Calculated properties

TlF-I in P4/nmm, sheet, 2 layers | HSE06@PBE | calculated band gap: 4.19 eV
Al5P3As2 in R3m, (11-20) surface, 7.9 Å film | PBE+D3(BJ) | electron affinity: 4.29 eV
ordered Sn₀.₁₂₅Ge₀.₇₅Si₀.₁₂₅ in P3m1, substitutional Al on the Sn site, 1 out of 4 | r²SCAN | lattice constant a: 4.028 Å | lattice constant c: 13.38 Å | mean distance from the doped site to its 4 nearest neighbours: 2.448 Å | change in volume per atom: -1.587 %
WMoSe4 in Cm | PBE+D3(BJ) | volume: 19.7 Å³ per atom
beta-plumbous oxide, atomically thin sheet, 1L | HSEsol | calculated smallest direct gap: 3.861 eV; vs lab value: bulk PbO (P4/nmm): smallest direct gap = 2.84 eV (300 K, optical absorption)
La3Co4Sn13 in Pm-3n, In substituting for Sn (12-fold site), 1 in 26 | PBEsol (remark: doubtful) | density of states within about 0.4 eV of the Fermi level: 0.408 states/eV per atom
SnPbSeTe in P4/nmm, neutral Sn vacancy, 32-atom cell, chemical potentials of the pure elements | MACE-MPA-0 (machine-learned potential) (remark: doubtful: it includes the strain energy of another functional's geometry) | formation energy: 0.58 eV
Na2CoSnO4 in C2/m, Sb substituting for Co, 1 in 4 | r²SCAN | calculated gap between filled and empty levels: 0.091 eV
ordered FeGe₀.₅Si₀.₅ in P2₁ | PBE | formation energy: -0.26 eV per atom
indium gallium aluminum phosphide InGaAlP₃ in Imm2, (010)-oriented surface, t_film = 9.9 Å | PBEsol | ionization energy: 5.33 eV
ordered Mg₀.₅Cd₀.₅Te in P3m1, neutral Mg antisite on the Cd site, supercell of 36 atoms | LDA | mean outward shift of the defect site's first shell of neighbours: -0.020 Å | largest shift of a host atom: 0.025 Å
Hf2TiC3 in P-3m1, Zr substituting for Ti, 1 in 4 | LAK (remark: doubtful: it includes the strain energy of another functional's geometry) | substitution energy: -0.02 eV
TaNbCN in Pm, substitutional Zr on the Nb site (site 3 of 3), 1 out of 6 | PBEsol | density of states within about 0.4 eV of the Fermi level: 0.392 states/eV per atom
Na₃HF₂(100) surface in C2/m, t_film = 10.0 Å | SCAN (remark: doubtful: it includes the strain energy of another functional's geometry) | surface energy: 0.62 J/m²
CdZn2S3 in I-4m2, (100) surface, 5.9 Å film | PBE | ionization energy: 5.88 eV
tin monocarbide(001) surface in Pnnm, t_film = 3.5 Å | PET-MAD-S 1.6 (machine-learned potential) | surface energy: 0.55 J/m²
Li₂Fe₂PAs in P4mm | PBE | density of states within about 0.4 eV of the Fermi level: 0.548 states/eV per atom
HfSeTe in P3m1 | LDA (remark: doubtful: it includes the strain energy of another functional's geometry) | formation energy: -1.07 eV per atom
CdI2-type magnesium dibromide, atomically thin sheet, 1L | PBE+D3(BJ) | electron affinity: 2.47 eV
ordered Mg₀.₂Zn₀.₈O in R3m, neutral O vacancy (site 2 of 5), supercell of 30 atoms | PBE | calculated widest gap near the Fermi level: 0.596 eV | calculated gap between filled and empty levels: 0.596 eV; vs lab value: Mg0.2Zn0.8O (wurtzite, P63mc): band gap = 3.58 eV (film, 300 K, UV-Vis transmittance and reflectance)
Zn₁₀S₆Te₃Se in P1 | PBE (remark: doubtful: it includes the strain energy of another functional's geometry) | formation energy: -0.65 eV per atom
hafnium zirconium titanium nitride HfZrTiN₃ in Imm2, neutral Ti antisite on the Hf site, supercell of 30 atoms | PBE | mean outward shift of the defect site's first shell of neighbours: -0.019 Å | largest shift of a host atom: 0.076 Å
InGaO3 in R-3, (10-11) surface, 8.6 Å film | r²SCAN (remark: doubtful: it includes the strain energy of another functional's geometry) | surface energy: 1.83 J/m²
Y₃ScIn₄Al₄N₁₂ in P3m1, substitutional O on the N site (site 4 of 6), 1 out of 12 | PBEsol | lattice constant a: 6.372 Å | lattice constant c: 7.821 Å | mean distance from the doped site to its 6 nearest neighbours: 2.338 Å | change in volume per atom: -0.281 %
beta-zirconium chloronitride | rev-vdW-DF2 | hole mass (harmonic mean over directions): 0.932 m_e
NbMoSe4 in Pmma | GFN1-xTB (tight binding) | density of states within about 0.4 eV of the Fermi level: 0.554 states/eV per atom
ordered Hf₀.₅Zr₀.₅C(110) surface in P4/mmm, t_film = 7.0 Å | PBEsol | work function: 3.89 eV
Ni2AsBi in P-6m2, (11-20) surface, 3.8 Å film | r²SCAN | density of states within about 0.2 eV of the Fermi level: 0.561 states/eV per atom
GdBi₂O₄I in P4/mmm | PBEsol | largest spin moment on one atom: 6.777 μB
Ge₂SiP₃ in Cm | RPBE+D3 | electron effective mass: 0.28 electron masses
RhSb3 in Im-3, (110) surface, 16.3 Å film | r²SCAN | work function: 4.62 eV
magnesium zinc cadmium oxide MgZn₂Cd₃O₆ in C2 | PBE | calculated band gap: 0.38 eV